Q: What does MACE-MPA-0 (machine-learned potential) give for CdSSeZn [P3m1, #156] (remark: without LO-TO splitting)?
A: The highest zone-center phonon is 255 cm⁻¹.

Task: estimate the WC result for InNaO [P4/mmm, #123] ((001)-plane biaxial strain: +1%).
Answer: density of states within about 0.2 eV of the Fermi level 0.223 states/eV per atom

In the lab, MnO6ReSr2 (double perovskite, P21/c) shows a saturation moment per atom of 0.28 μB (4.2 K, at 5 T).
Q: What does SCAN give for MnO₆ReSr₂ [Fm3̄m, #225] (remark: doubtful)?
A: The magnetic moment is 0.18 μB per atom.

Task: estimate the PET-OMAD-S (machine-learned potential) result for Al₁₂MoNbTi₂ [Pmmm, #47].
Answer: volume 15.3 Å³ per atom

Q: What does DFT-PBEsol give for LiMn₄NaS₈ [F4̄3m, #216]?
A: The lattice constant a is 9.900 Å, the density is 3.465 g/cm³, the mean distance to the nearest neighbour is 2.336 Å, the shortest distance from S to its first shell of neighbours is 2.311 Å and the longest distance from S to its first shell of neighbours is 2.468 Å.

Q: What does PBE+D3(BJ) give for NbSSe [P-6m2] (+3% uniaxial strain along [0001], other dimensions held) (remark: doubtful)?
A: The density of states within about 0.4 eV of the Fermi level is 0.696 states/eV per atom.

Task: estimate the DFT-PBE result for AsBaPPd₂ [P4mm, #99].
Answer: density of states within about 0.2 eV of the Fermi level 0.367 states/eV per atom

Task: estimate the PBE+D3(BJ) result for MoSSe [P6̄m2, #187].
Answer: density 6.223 g/cm³ and mean distance to the nearest neighbour 2.463 Å

Q: What does PET-OMat-S (machine-learned potential) give for Ag₂InNi [P3m1, #156] (P = 8 GPa)?
A: The volume is 16.2 Å³ per atom.

Task: estimate the GW (G₀W₀@PBE) result for AlNbO4 [P-4m2] (at 6 GPa).
Answer: computed band gap 3.55 eV

Experiment gives unstrained PbSe (Fm-3m) a volume of 28.45 Å³/atom (120 K, diffraction).
Task: estimate the DFT-PBEsol result for clausthalite (PbSe) ((111)-plane biaxial strain: +0.5%).
Answer: volume 28.5 Å³ per atom

Q: What does DFT-r2SCAN give for omega-Ta [P6/mmm, #191]?
A: The density of states within about 0.2 eV of the Fermi level is 0.964 states/eV per atom and the mean Fermi velocity is 4.816 10⁵ m/s.

Task: estimate the DFT-PBEsol result for ClGeP₂Ta [Ima2, #46].
Answer: volume 20.8 Å³ per atom

Task: estimate the PBE+D3(BJ) result for ReS₃SeTa [P3m1, #156].
Answer: density 8.075 g/cm³, mean distance to the nearest neighbour 2.446 Å, lattice constant a 3.298 Å, lattice constant c 11.84 Å and mean distance from the Ta site to its 6 nearest neighbours 2.516 Å

Task: estimate the DFT-r2SCAN result for AsIn₃PSb [Cm, #8] (uniaxial [100] strain of +1.5%).
Answer: volume 29.8 Å³ per atom

Q: What does DFT-PBEsol give for Hf₄N₅Nb [R3̄m, #166]?
A: The density is 13.05 g/cm³, the mean distance to the nearest neighbour is 2.225 Å, the lattice constant a is 3.163 Å, the lattice constant c is 38.62 Å and the mean distance from the Hf site to its 6 nearest neighbours is 2.235 Å.

Q: What does PET-OMat-S (machine-learned potential) give for As₅Br₄ClSr₁₀ [R3̄m, #166] (remark: without LO-TO splitting)?
A: The highest zone-center phonon is 180 cm⁻¹.

Experiment gives CoPt (P4/mmm) a net moment of 1.2 μB/atom.
Task: estimate the AM05 result for L10 CoPt [P4/mmm, #123].
Answer: magnetic moment 1.10 μB per atom

Q: What does RPBE give for Cd₂Se₃Zn [I4̄m2, #119]?
A: The volume is 28.6 Å³ per atom.

Task: estimate the rev-vdW-DF2 result for 1T-Se₂Sn [P3̄m1, #164] ((0001) biaxial strain, ε_∥ = +3%, ε_⊥ = 0) (remark: without LO-TO splitting).
Answer: highest zone-center phonon 215 cm⁻¹

Task: estimate the DFT-r2SCAN result for AgSb₂Y [P4/nmm, #129].
Answer: density of states within about 0.2 eV of the Fermi level 0.262 states/eV per atom

Task: estimate the DFT-PBEsol result for NbP₂ [I4/mmm, #139] (cell parameters taken from NbAs₂).
Answer: mean distance to the nearest neighbour 2.710 Å and mean distance from the P site to its 10 nearest neighbours 2.803 Å

Task: estimate the RPBE result for GaB5N3As3 [P-6m2].
Answer: electron effective mass 0.48 electron masses

Task: estimate the DFT-PBEsol result for KTiSe2 [R3m] (-4.5% biaxial strain in the (0001) plane).
Answer: density of states within about 0.2 eV of the Fermi level 0.585 states/eV per atom, mean Fermi velocity 3.273 10⁵ m/s, largest spin moment on one atom 0.000 μB, energy relative to the unstrained cell 20.89 meV/atom and mean in-plane stress, positive in tension -3.725 GPa